DFT results

formula	space group	functional	volume [Å³/atom]	lab value
Ba3YIrO6	R-3c	r2SCAN	16.2	-
CsSbO2	C2/c	r2SCAN	24.1	-
NaV2O5	Pmmn	r²SCAN+U	12.2	volume = 12.25 Å³/atom (295 K, diffraction)
laurionite-type barium chloride hydroxide	-	r2SCAN	18.2	-